Simulation summary

Compound & Space group & System & Theory & Remark & VBM depth below vacuum [eV] & observed \\
\hline
CuF3 & - & O substituting for F in a sheet, 1 in 24 & DFT-r2SCAN & doubtful & 10.05 & - \\
CdCaBaSb$_2$ & Cmc2$_1$ & (100)-oriented surface, 4.7 Å thick film & WC & - & 3.74 & - \\
In3Ga2PAs4 & Cm & (010) surface, 4.2 Å film & DFT-PBEsol & - & 5.21 & - \\
Cd3SSeTe(100) slab & No. 44 & slab thickness = 6.5 Å & HSE06@PBE & - & 5.84 & - \\
PtMnF$_6$ & R-3 & (10-10)-oriented surface, 4.5 Å thick film & DFT-r2SCAN & not the ground state & 7.45 & - \\
Li2CdSiS4 & I-4 & (100) surface, 5.6 Å film & DFT-PBEsol & - & 5.54 & - \\
Ge$_5$S$_2$Se$_2$Te & Cm & (010)-oriented surface, 7.8 Å thick film & HISS+SOC & - & 5.28 & - \\
NaH$_3$O$_2$ & Pbca & sheet, 2-layer stack & r2SCAN+D3(BJ) & - & 5.83 & - \\
TlThTe$_2$Br & P2$_1$/m & (110)-oriented surface, 8.0 Å thick film & DFT-r2SCAN & - & 5.83 & - \\
dicopper tin trisulfide & Imm2 & (010)-oriented surface, 17.1 Å thick film & DFT-HSE06 & - & 5.38 & Cu2SnS3 (Cc): ionisation energy = 5.18 eV (powder, photoemission yield spectroscopy) \\
SnTa$_2$O$_6$ & C2/m & (110)-oriented surface, 14.1 Å thick film & OFR2 & - & 5.47 & - \\
ZnPS$_3$ & R-3 & sheet, 2-layer stack & rVV10 & - & 6.24 & - \\
NiMn$_2$O$_8$ & - & technetium incorporated on the manganese sublattice in a sheet, substituted fraction x = 1/6 & PBEsol+U & - & 8.01 & - \\
zinc bromide & I-42d & (110)-oriented surface, 10.2 Å thick film & DFT-PBEsol & - & 7.07 & - \\
V$_2$Pd$_3$S$_8$ & P-3m1 & sheet, 3-layer stack & r2SCAN+D3(BJ)-ATM & - & 6.83 & - \\
CrNa$_2$F$_4$ & P2$_1$/c & (010)-oriented surface, 14.0 Å thick film & DFT-HSE06 & - & 4.29 & - \\